| Compound | Symmetry | System | Theory | Remark | Result | expt. |
|---|---|---|---|---|---|---|
| monoclinic NbO$_4$Y | P2/c, monoclinic | - | PBEsol | - | electron effective mass 1.79 electron masses | - |
| Bi$_2$MnTe$_4$ | - | 2D form | PBE+D3(BJ) | - | lattice constant a 4.252 Å; mean distance to the nearest neighbour 2.962 Å; height between the outermost atoms 10.84 Å | - |
| orthorhombic Ge$_2$NbSi$_2$W | Cmmm, orthorhombic | - | PBE | - | volume 15.1 Å³ per atom | - |
| monoclinic CoFeMnNi$_2$ | Pc, monoclinic | m/n superlattice, m = 2, n = 2 | RPBE | - | density of states within about 0.4 eV of the Fermi level 1.198 states/eV per atom; spin polarisation near the Fermi level -32.08 %; largest spin moment on one atom 3.092 μB | - |
| InGaTe2 | - | sheet, two layers, parallel, Te over Ga | PBEsol+D4 | - | binding energy of the two layers 0.348 J/m² | - |
| orthorhombic Mo$_2$TaTi$_2$V | Imm2, orthorhombic | m/n superlattice, m = 1, n = 1 | r2SCAN | - | density of states within about 0.4 eV of the Fermi level 0.795 states/eV per atom | - |
| trigonal MoS$_2$Se$_2$V | P3m1, trigonal | - | LDA | doubtful: it includes the strain energy of another functional's geometry | formation energy -0.90 eV per atom | - |
| ordered InSe$_{0.5}$S$_{0.5}$ | - | 2D form | HSE06@PBE | doubtful | electron affinity 4.30 eV | - |
| trigonal Co$_3$N$_2$Ni$_3$ | P312, trigonal | m/n superlattice, m = 2, n = 2 | MACE-MPA-0 (machine-learned potential) | - | volume 9.5 Å³ per atom | - |
| tetragonal GeSiW | I4mm, tetragonal | - | SevenNet-l3i5 (machine-learned potential) | - | bulk modulus 216 GPa | - |
| BiSbSe2Te | - | sheet, two layers, parallel, Se over Te | revPBE+D3(BJ) | - | electron affinity 4.52 eV | - |
| Al2TeSe | - | sheet, two layers, turned 180°, Se over a hollow | r2SCAN+D3(BJ) | doubtful | ionization energy 5.34 eV | - |
| SnSSe | - | sheet | HSEsol | doubtful | ionization energy 6.87 eV | - |
| tetragonal ordered Al$_{0.5}$Ga$_{0.5}$P | P$\bar{4}$m2, tetragonal | m/n superlattice, m = 1, n = 1 | revPBE | - | electron effective mass 0.19 electron masses | - |
| SrPdPt | Imma | 1 + 1 superlattice | r2SCAN | - | density 10.71 g/cm³; mean distance to the nearest neighbour 2.922 Å; lattice constant a 5.511 Å; lattice constant b 5.572 Å; lattice constant c 7.862 Å; mean distance from Pt to its 6 nearest neighbours 2.769 Å | - |
| monoclinic GeIrNi$_2$PtSi$_3$ | Pm, monoclinic | m/n superlattice, m = 2, n = 2 | PET-OMat-S (machine-learned potential) | - | volume 13.9 Å³ per atom | - |
| monoclinic ordered Ge$_{0.5}$Si$_{0.5}$O$_2$ | P2$_1$, monoclinic | - | RPBE | - | volume 15.1 Å³ per atom | - |
| Na4SiGeO6 | Cm | 2 + 2 superlattice | LDA | - | mean distance from Si to its 4 nearest neighbours 1.646 Å; mean distance from Ge to its 4 nearest neighbours 1.758 Å | - |
| wurtzite SeZn | P6$_3$mc, hexagonal | - | PBEsol | - | hole mass (harmonic mean over directions) 0.260 m_e | SeZn (zincblende, F-43m): hole mass 0.6 m_e (300 K) |
| monoclinic AgCuPdSn | Pm, monoclinic | m/n superlattice, m = 1, n = 1 | PET-OMat-S (machine-learned potential) | - | formation energy -0.17 eV per atom | - |
| LaBiTe2F2 | P3m1 | 2 + 2 superlattice | r2SCAN | - | density 6.435 g/cm³; mean distance to the nearest neighbour 2.732 Å; lattice constant a 4.297 Å; lattice constant c 20.69 Å; mean distance from Bi to its 3 nearest neighbours 2.544 Å; mean distance from La to its 3 nearest neighbours 2.548 Å | - |
| PbGeSe2Te | - | sheet, two layers, parallel, Se over Te | rVV10 | - | density of states within about 0.2 eV of the Fermi level 0.719 states/eV per atom; binding energy of the two layers 0.576 J/m² | - |
| monoclinic Al$_8$CoNi$_3$ | C2/m, monoclinic | - | LDA | - | formation energy -0.45 eV per atom | - |
| Heusler Co$_2$SnTi | - | - | PBEsol | - | formation energy -0.43 eV per atom | formation enthalpy -154 kJ/mol (powder, 298 K, high-temperature direct synthesis calorimetry) |
| tetragonal Co$_2$FeNi | P4/mmm, tetragonal | - | MACE-MPA-0 (machine-learned potential) | - | elastic constant C44 118.2 GPa; Poisson's ratio (Hill average) 0.303; longitudinal speed of sound in a polycrystal 5.716 km/s; transverse speed of sound in a polycrystal 3.036 km/s; elastic Debye temperature 450.7 K | - |
| monoclinic AlGaO$_3$ | Cm, monoclinic | - | MACE-MPA-0 (machine-learned potential) | - | volume 10.3 Å³ per atom | - |
| trigonal AlAsGaN | P3m1, trigonal | - | PBE | doubtful: it includes the strain energy of another functional's geometry | formation energy -0.25 eV per atom | - |
| rhombohedral ordered Na$_{0.5}$Li$_{0.5}$Ta$_{0.5}$Nb$_{0.5}$O$_3$ | R3, rhombohedral | m/n superlattice, m = 2, n = 2 | MS2 | - | theoretical band gap 3.48 eV | - |
| tetragonal ordered Ru$_2$ZnSn$_{0.5}$Ge$_{0.5}$ | P4/mmm, tetragonal | m/n superlattice, m = 1, n = 1 | optB88-vdW | - | formation energy 0.12 eV per atom | - |
| orthorhombic ordered InAs$_{0.25}$P$_{0.25}$Sb$_{0.5}$ | P222, orthorhombic | m/n superlattice, m = 3, n = 3 | PBE | - | volume 32.5 Å³ per atom | - |
| C15 Fe$_2$Hf | - | - | PBE | - | volume 14.2 Å³ per atom | - |
| InSbTe$_3$ | - | 2D form, bilayer, 0° twist, Te over deeper-lying Te | PBE+D3(BJ) | - | binding energy of the two layers 0.433 J/m² | - |